Calculated properties

Calculations on SrCa10Ag3 (Fm-3m, #225) with DFT-r2SCAN yield an atomic volume of 37.6 Å^3/atom.

Calculations on Pb2Mn3(HPO4)2(PO4)2 (P21/c, #14) with r²SCAN+U yield an atomic volume of 12.4 Å^3/atom. Experimentally, it has a volume of 12.29 Å³/atom (296 K, diffraction).

With r²SCAN+rVV10, we obtain for Tl3AlCl6 (Cmc21, #36) an atomic volume of 32.2 Å^3/atom.

With r²SCAN+rVV10, we obtain for PbPtCl6 (lead hexachloroplatinate) (R-3m, #166) an atomic volume of 26.6 Å^3/atom.

With r²SCAN+U+rVV10, we obtain for CoTcO4Br (P-1, #2) an atomic volume of 16.3 Å^3/atom.

With DFT-r2SCAN, we obtain for BiNpN (P4/nmm, #129) an atomic volume of 21.9 Å^3/atom.

Calculations on Ni12ZnSn3 (P4/mmm, #123) with DFT-r2SCAN yield an atomic volume of 12.2 Å^3/atom.

Calculations on C22H30O4S2Si2 (P-1) with r²SCAN+rVV10 yield an atomic volume of 9.8 Å^3/atom.

Calculations on Hf2B3 (Cmcm, #63) with DFT-r2SCAN yield an atomic volume of 11.1 Å^3/atom.

With DFT-r2SCAN, we obtain for SrNi3 (Cmcm, #63) an atomic volume of 18.0 Å^3/atom.

With r²SCAN+U, we obtain for Na3CoO4 (Fmm2, #42) an atomic volume of 12.6 Å^3/atom.

With r²SCAN+U, we obtain for KMnCr2O8 (P-1) an atomic volume of 14.9 Å^3/atom.

Calculations on CsCN5 (P21/c, #14) with DFT-r2SCAN yield an atomic volume of 16.4 Å^3/atom. Experiment gives it a volume of 16.35 Å³/atom (293 K, diffraction).

With r²SCAN+U, we obtain for CsPuCl4 (P21/c, #14) an atomic volume of 35.0 Å^3/atom.

Calculations on Rb2NiSnF6 (Fm-3m) with r²SCAN+U yield an atomic volume of 16.6 Å^3/atom.

Calculations on Ca2Mn3CuGe4 (P-4m2) with DFT-r2SCAN yield an atomic volume of 18.5 Å^3/atom.

Calculations on FeAgZn6 (P4/mmm) with DFT-r2SCAN yield an atomic volume of 14.0 Å^3/atom.

Calculations on BaYAgS3 (C2/m, #12) with r²SCAN+rVV10 yield an atomic volume of 24.4 Å^3/atom.

With r²SCAN+rVV10, we obtain for Cs3Nd2HoTe6 (C2/m, #12) an atomic volume of 40.2 Å^3/atom.

With DFT-r2SCAN, we obtain for Zr5Fe4Co (P4/mmm, #123) an atomic volume of 16.2 Å^3/atom.

With DFT-r2SCAN, we obtain for SrZrPd2 (P4/mmm, #123) an atomic volume of 22.1 Å^3/atom.

Calculations on CaCoAgGe (P4/nmm, #129) with DFT-r2SCAN yield an atomic volume of 19.4 Å^3/atom.

Calculations on MnTaTe4 (P-3m1, #164) with r²SCAN+rVV10 yield an atomic volume of 27.3 Å^3/atom.

With DFT-r2SCAN, we obtain for Ba6Sr2Ca3 (C2/m, #12) an atomic volume of 59.1 Å^3/atom.